We ran DFT (LDA) on a two-dimensional crystal of Pd1 Pt1 S2 Se2 (space group Pc, no. 7) (2 layers thick) and found that its computed smallest direct gap is 1.129 eV.

We ran DFT-PBEsol on a (110) film of BaTe (about 10 Å thick, with Sr for the outermost Ba) and found that its computed smallest direct gap is 1.825 eV.

When the ordered CdS0.5Se0.25Te0.25(010) surface (space group Cm, no. 8) (slab thickness = 6.4 Å) is calculated with HSE06@PBE, the computed smallest direct gap is 2.483 eV.

When a two-dimensional crystal of Bi1 Sb1 Se1 Te2 (space group R3m, no. 160) (1 layer thick) is calculated with RPBE+D3, the computed smallest direct gap is 1.121 eV.

When Nb1 O5 Ta1 (space group P2_1/m, no. 11) is calculated with DFT-PBE, the computed smallest direct gap is 2.911 eV.

When the F1 Te1 Y1(100) surface (space group P4/nmm, no. 129) (slab thickness = 6.1 Å) is calculated with DFT-PBE, the computed smallest direct gap is 1.387 eV.

We ran HSE06@PBE on the Al6 As1 P3 Sb2(100) surface (space group C2, no. 5) (slab thickness = 6.1 Å) and found that its computed smallest direct gap is 1.151 eV.

When the (11-20) surface of Al3P2As (space group P3m1) (3.9 Å film) is calculated with DFT-PBEsol, the computed smallest direct gap is 2.222 eV.

We ran DFT-PBEsol on the O1 S1 Sn1(001) surface (space group P2_13, no. 198) (slab thickness = 8.6 Å) and found that its computed smallest direct gap is 0.693 eV.

When ZrSSe (space group P3m1) is calculated with GLLB-SC, the computed smallest direct gap is 2.176 eV.

We ran DFT (LDA) on the C1 Si5(100) surface (space group I-4m2, no. 119) (7.1-Å-thick slab passivated with hydrogen) and found that its computed smallest direct gap is 0.263 eV.

When the sodium hexafluorobismuthate(001) surface (space group Fm-3m, no. 225) (slab thickness = 13.0 Å) is calculated with HSE06@PBE, the computed smallest direct gap is 5.256 eV.

When the Ga1 In1 S3(010) surface (space group Cm, no. 8) (slab thickness = 7.6 Å) is calculated with DFT-PBE, the computed smallest direct gap is 1.665 eV. When bulk Ga1 In1 S3 (P61) is measured, the band gap is 2.73 eV (imaging spectroscopic ellipsometry).

When the Al2 As5 B3(100) surface (space group C2, no. 5) (slab thickness = 16.5 Å) is calculated with HSE06@PBE, the computed smallest direct gap is 1.473 eV.

We ran DFT-PBE on ordered Ga0.6Al0.4P0.4As0.6 (space group R3m, no. 160) and found that its computed smallest direct gap is 0.920 eV.

When a sheet of InS (space group P-6m2) (1 layer) is calculated with PBE0@PBE, the computed smallest direct gap is 3.502 eV. Experimentally, bulk InS (β, orthorhombic) has a smallest direct gap of 2.58 eV.

We ran DFT-r2SCAN on the ordered GaAs0.5P0.5(010) surface (space group Cm, no. 8) (slab thickness = 17.6 Å) and found that its computed smallest direct gap is 1.697 eV. In the lab, GaAs0.5P0.5 (alloy, F-43m) shows a smallest direct gap of 2.04 eV (polycrystal, 1e+17 carriers per cm³, 300 K, electroreflectance).

When the (0001) surface of K3Sb (space group P63/mmc) (10.7 Å film) is calculated with DFT (LDA), the computed smallest direct gap is 0.566 eV. In experiments on K3Sb (hexagonal, Na3As type, P63/mmc), the band gap is 1.1 eV (n-type).

We ran DFT-HSE06 on SnGeTe2 (space group C2/m) and found that its computed smallest direct gap is 0.305 eV.

When a sheet of GeP (space group C2/m) (2 layers) is calculated with PBE+D3(BJ), the computed smallest direct gap is 1.032 eV. In experiments on bulk GeP (C2/m), the band gap is 0.9 eV.

When wurtzite zinc oxide (space group P6_3mc, no. 186) is calculated with r2SCANh+D4, the computed smallest direct gap is 2.059 eV. In experiments on ZnO (P63mc), the band gap is 3.2 eV (bulk).

We ran PBE+D3 on a two-dimensional crystal of Sb2 Se1 Te2 (space group R3m, no. 160) (2 layers thick) and found that its computed smallest direct gap is 0.396 eV. In the lab, bulk Sb2 Se1 Te2 (alloy, R-3m) shows a band gap of 0.24 eV (300 K, infrared transmission).

We ran PBEsol+D3(BJ) on the ordered MgS0.5Se0.5(11-20) surface (space group R3m, no. 160) (slab thickness = 10.3 Å) and found that its computed smallest direct gap is 2.820 eV.

We ran DFT-PBEsol on the wurtzite cadmium selenide(10-10) surface (slab thickness = 3.7 Å) and found that its computed smallest direct gap is 1.721 eV. Measurements on bulk CdSe (hexagonal, P63mc) find a band gap of 1.7 eV.